Simulation summary

Q: What does r²SCAN give for PbMgSSe [Cm] (remark: doubtful: it includes the strain energy of another functional's geometry)?
A: The ΔH_f is -1.03 eV atom⁻¹.

Task: estimate the HSE result for Ga2SnTe [I-42d] (uniaxial [100] strain of +3%, laterally clamped).
Answer: computed band gap E_g 0.35 eV

Q: What does r²SCAN give for YScAl2N4 [R3m]?
A: The effective mass of electrons is 0.39 m_0.

Q: What does GW (G₀W₀@r2SCAN) give for KPF6 [R-3]?
A: The computed E_g (direct) is 12.65 eV.

Task: estimate the GGA-PBEsol result for Mn2Co3Si [P6_3/mmc] (in the Ti2Co3Si lattice).
Answer: net magnetic moment μ 1.61 μ_B/atom

Q: What does HSE give for Cu2HgPbSe2Te2 [C2] (-3% [001] uniaxial strain)?
A: The density of states N(E) averaged over approximately E_F ± 0.2 eV is 0.089 states/eV per atom.

Experimentally, C2H9N11O8 (C2/c) has a volume of 9.38 Å³/atom (250 K, diffraction).
Q: What does r2SCAN+D3(BJ) give for C2H9N11O8 [C2/c]?
A: The average volume per atom is 9.0 Å^3/atom.

Task: estimate the MVS result for BaAlAsPO8 [P3m1] (+5.4% shear strain between [1-100] and [0001]).
Answer: density of states N(E) averaged over approximately E_F ± 0.4 eV 0.511 states/eV per atom